We ran r2SCAN+rVV10 with independent particles and HSE06's gap, at long wavelengths on orthorhombic LGSe (gap: HSE06, wavelength: 589, thickness: 500) and found that its long-wave refractive index by independent particles is 2.32 and its long-wave birefringence by independent particles is 0.020.
When monoclinic sodium metaborate (NaBO2) [#14] is calculated with DFT-HSE06, the calculated least direct gap is 7.07 eV.
We ran r2SCAN+U+rVV10 on triclinic K3Fe4Cl12 [#1] and found that its calculated least direct gap is 0.47 eV.
When PtCu [Pm-3m] is calculated with DFT-r2SCAN, the energy of formation is -0.1 eV per atom.
We ran r2SCAN+rVV10 on orthorhombic CsNaSnSe3 [#63] and found that its energy of formation is -1.0 eV per atom.
When TiVB [P-62m] is calculated with DFT-r2SCAN, the energy of formation is -0.5 eV per atom.
When otavite (cadmium carbonate) is calculated with an optimally tuned hybrid (PBE-based), the tuned share of exact exchange at short range is 31.6 % and the spread of the Wannier function that it's tuned on is 2.25 Å².
When tetragonal CsInBr4 [#88] is calculated with DFT-PBE, the calculated band gap is 2.9 eV.
We ran DFT-r2SCAN on hexagonal Eu2ZnSi3 [#191] and found that its energy of formation is -0.6 eV per atom.
In experiments on Na2S2 (P63/mmc), the density is 2.05 g/cm³ (β, Li2O2 type). When beta-disodium disulfide is calculated with DFT-HSE06, the calculated least direct gap is 2.37 eV, the density is 2.05 g/cm³ and the energy above competing phases is -15 meV/atom.
We ran DFT-r2SCAN on Na3BAs2 [Ibam] and found that its energy of formation is -0.3 eV per atom.
When LaAc3Te6 [R-3c] is calculated with r2SCAN+rVV10, the net moment is 0.0 μB per atom.
When monoclinic ThCH [#12] is calculated with DFT-r2SCAN, the energy of formation is -0.5 eV per atom.
In experiments on U2IrC2 (I4/mmm), the volume is 15.12 Å³/atom (diffraction). When tetragonal U2IrC2 [#139] is calculated with DFT-r2SCAN, the volume is 15 Å³ per atom.
When cubic BaCuP [#198] is calculated with r2SCAN+rVV10, the shear modulus is 24.9 GPa and the Young's modulus is 65.7 GPa.
We ran DFT-r2SCAN on rhombohedral MnW2O7 [#148] and found that its energy of formation is -2.2 eV per atom.
In the lab, CaZnSn (P63mc) shows a volume of 23.86 Å³/atom (diffraction). When hexagonal CaZnSn [#186] is calculated with DFT-r2SCAN, the volume is 24 Å³ per atom.
When orthorhombic NiCrF5 [#71] is calculated with r2SCAN+U, the energy of formation is -2.6 eV per atom.
Measurements on VOF (rutile, P42/mnm) find a Curie-Weiss temperature of -10 K. We ran r2SCAN+rVV10 fit to orders on tetragonal vanadium(III) oxyfluoride (VOF) [#92] (transition: Curie) and found that its Curie-Weiss temperature by the fit to orders is 291 K, its magnon bandwidth by the fit to orders is 127 meV and its spin-wave stiffness by the fit to orders is 134 meV Å².
We ran r2SCAN+rVV10 on hexagonal GdBrCl [#186] and found that its largest atomic moment is 7.30 μB, its magnetisation is 0.00 T and its lead of parallel spins over the best other order is -1 meV per magnetic atom.
When monoclinic Fe4SiO5(PO4)F [#5] is calculated with a study of an altermagnet's splitting in HSE06 (with r2SCAN+U's k-mesh correction) (remark: from a coarse k-mesh), the mean altermagnetic splitting in HSE06 is 0.170 eV.
We ran DFT-HSE06 on orthorhombic ZrSe2S [#62] and found that its calculated band gap is 1.4 eV.
We ran DFT-r2SCAN on hexagonal TbAuBi [#186] and found that its density is 11.56 g/cm³, its energy above competing phases is 153 meV/atom and its states at Fermi level is 0.35 per eV per atom.
When tetragonal niobium dinitride (NbN2) [#140] is calculated with DFT-r2SCAN, the bulk modulus is 339 GPa.
We ran DFT-PBE on trigonal LaAl2Si2 [#164] and found that its volume is 22 Å³ per atom.
We ran r2SCAN+D4 on P4S10 [R-3] and found that its volume is 27 Å³ per atom.
We ran DFT-r2SCAN on monoclinic KInSn2S6 [#12] and found that its energy of formation is -0.8 eV per atom.
When cubic La4Ir3 [#220] is calculated with DFT-PBE, the volume is 26 Å³ per atom.
When orthorhombic SnGeF8 [#65] is calculated with r2SCAN+rVV10, the energy of formation is -2.6 eV per atom.
When Na3Ni3SnO8 [C2/m] is calculated with r2SCAN+U, the volume is 11 Å³ per atom.
When orthorhombic beryllium carbonate (BeCO3) [#40] is calculated with DFT-PBE, the net moment is 0.0 μB per atom.
We ran DFT-HSE06 on rhombohedral BiIrF6 [#166] and found that its calculated band gap is 3.0 eV.